HSE predicts that Au2Se4O11 (C2/c, No. 15) has a calculated band gap of 2.99 eV.
HSE predicts that uranium tantalum oxide (U2Ta6O19) (Cmcm, No. 63) has a calculated band gap of 2.37 eV.
r²SCAN gives Hf4CN2 (C2/m, No. 12) a calculated band gap of 0.00 eV.
r²SCAN gives Cs2H3PO8Se (P21/c, No. 14) a calculated band gap of 5.24 eV.
r²SCAN+U gives potassium cadmium plutonium chloride (KCdPuCl6) (P-31c, No. 163) a calculated band gap of 2.03 eV.
HSE predicts that CoCa2PoO6 (P21/c, No. 14) has a calculated band gap of 1.51 eV.
Experimentally, Pt0.5Ni0.5 (alloy, disordered fcc, Fm-3m) has a band gap of 0 eV (a metal, no gap). HSE gives NiPt (Pmmm) a calculated band gap of 0.00 eV.
HSE predicts that lanthanum yttrium selenide (LaY3Se6) (P21/m, No. 11) has a calculated band gap of 1.42 eV.
HSE predicts that strontium neptunium sulfide (Sr2NpS4) (Pbam, No. 55) has a calculated band gap of 2.50 eV.
r²SCAN gives Sr2Ir3Ga9 (C2/c) a calculated band gap of 0.00 eV.
GW (G0W0 from r²SCAN) predicts that nickel platinum fluoride (NiPtF6) (R-3, No. 148) has a calculated band gap of 4.54 eV.
HSE predicts that manganese tin oxide (MnSnO4) (I41md, No. 109) has a calculated band gap of 2.40 eV.
HSE gives barium manganese vanadium oxide (BaMn2V2O8) (I41/acd, No. 142) a calculated band gap of 3.49 eV.
HSE predicts that manganese iron oxide (MnFeO3) (Ibca, No. 73) has a calculated band gap of 2.59 eV.
r²SCAN gives the Nb-Rh-Au compound NbRh2Au (P4/mmm, No. 123) a calculated band gap of 0.00 eV.
In the lab, GeSe0.5S0.5 (alloy, Pnma) shows a band gap of 1.28 eV (optical absorption). GW (G0W0 from r²SCAN) predicts that ordered GeSe0.5S0.5 (Pmc21, No. 26) has a calculated band gap of 1.73 eV.